Simulation summary

compound & symmetry & system & functional & remark & result & experiment \\
\hline
tetragonal PtIr$_2$CuAl$_4$ & P4mm & - & r²SCAN & - & formation energy -0.82 eV per atom & - \\
orthorhombic Ag$_2$NaLiZn$_2$Se$_4$ & C222 & - & optB88-vdW & - & volume 30.3 Å³ per atom & - \\
monoclinic Cu$_2$HgGeS$_2$Te$_2$ & C2 & -2% biaxial strain parallel to (010) & r²SCAN & - & lowest optical phonon at the zone centre (negative if imaginary) 36.60 cm⁻¹ & - \\
cubic FePdRhGe & F-43m & - & LDA (VWN) & - & density of states within about 0.2 eV of the Fermi level 1.150 states/eV per atom; mean Fermi velocity 2.321 10⁵ m/s; spin polarisation near the Fermi level -50.23 %; largest spin moment on one atom 2.836 μB & - \\
monoclinic Si$_3$C$_2$ & Cm & - & r²SCAN & - & volume 11.9 Å³ per atom & - \\
trigonal Al$_3$N$_2$P & P3m1 & - & SevenNet-l3i5 (machine-learned potential) & - & volume 13.2 Å³ per atom & - \\
3C-carborundum & F-43m & +1% biaxial strain parallel to (111) & MACE-MPA-0 (machine-learned potential) & - & volume 10.7 Å³ per atom & unstrained SiC (F-43m): volume = 10.35 Å³/atom (diffraction) \\
rhombohedral BaSr$_2$Sc$_4$O$_9$ & R-3m & - & SevenNet-0 (machine-learned potential) & - & bulk modulus 119 GPa & - \\
rhombohedral Sr$_2$AsI & R-3m & - & evGW0@r2SCAN & - & theoretical smallest direct gap 2.826 eV & - \\
trigonal Cd$_3$Se$_2$Te & P3m1 & - & r²SCAN & - & lattice constant a 4.438 Å; lattice constant c 10.87 Å; density 5.579 g/cm³; mean distance to the nearest neighbour 2.683 Å & - \\
monoclinic tantalum monosulfide & Cm & - & PET-OMat-S (machine-learned potential) & - & volume 16.5 Å³ per atom & - \\
orthorhombic Sc$_2$NiZnSi$_2$ & Pmm2 & - & HSE & - & theoretical band gap 0.00 eV & - \\
tetragonal AgHg$_2$InSe$_4$ & I-42m & - & HISS & - & volume 28.3 Å³ per atom & - \\
rhombohedral Ti$_2$Si$_5$C$_7$ & R3m & - & B3LYP & - & theoretical smallest direct gap 2.438 eV; shear modulus (Hill average) 112.9 GPa; Young's modulus (Hill average) 284.5 GPa; elastic constant C11 411.0 GPa; elastic constant C12 98.33 GPa; elastic constant C13 81.00 GPa & - \\
Tl2PbI4 & C2/m & - & PBE0 & - & theoretical band gap 3.29 eV & - \\
tetragonal BaZn$_3$Al & I4mm & - & optB88-vdW & - & volume 22.4 Å³ per atom & - \\
AlIn3N2PAs & P1 & - & HSE & - & lowest optical phonon at the zone centre (negative if imaginary) 83.34 cm⁻¹ & - \\
trigonal Ta$_2$Zr$_2$CN & P3m1 & - & WC & - & volume 14.8 Å³ per atom & - \\
tetragonal MgSnO$_2$ & I4mm & +1% biaxial strain parallel to (100) & LDA & - & lowest optical phonon at the zone centre (negative if imaginary) 221.0 cm⁻¹ & - \\
orthorhombic Cu$_2$CdSiSe$_2$Te$_2$ & Fmm2 & - & GGA-PBEsol & - & shear modulus (Hill average) 23.65 GPa; Young's modulus (Hill average) 62.88 GPa; Poisson's ratio (Hill average) 0.330; longitudinal speed of sound in a polycrystal 4.019 km/s; transverse speed of sound in a polycrystal 2.026 km/s & - \\
trigonal cerium oxyselenide & P-3m1 & - & r²SCAN & doubtful: the cell isn't fully relaxed & magnetic moment 0.40 μB per atom & - \\
tetragonal TiMo$_2$Cr & P4/mmm & - & HSE & - & elastic constant C13 148.3 GPa; elastic constant C33 324.6 GPa; elastic constant C44 84.81 GPa; Poisson's ratio (Hill average) 0.325; longitudinal speed of sound in a polycrystal 6.426 km/s; transverse speed of sound in a polycrystal 3.271 km/s & - \\
tetragonal CsIn$_4$Br$_5$ & I4/m & with the lattice vectors of CsIn$_4$I$_5$ & HISS+SOC & - & theoretical smallest direct gap 3.296 eV & - \\
Y2S3 & P-3m1 & - & rVV10 & - & highest zone-centre vibration of the computed cell 301.4 cm⁻¹ & - \\